DFT results

Within HSE06, GaPO4 (space group C2221) is found to have a calculated band gap Eg of 6.61 eV. As measured, GaPO4 (P3121) has a band gap of 7.1 eV.
Within PBEsol+D3(BJ), MgSiO3 ilmenite ([0001] axis strained uniaxially by +3%) is found to have a calculated band gap Eg of 5.83 eV. In the lab, unstrained MgSiO3 (enstatite, Pbca) shows a band gap of 8.8 eV (300 K, normal-incidence specular reflectance).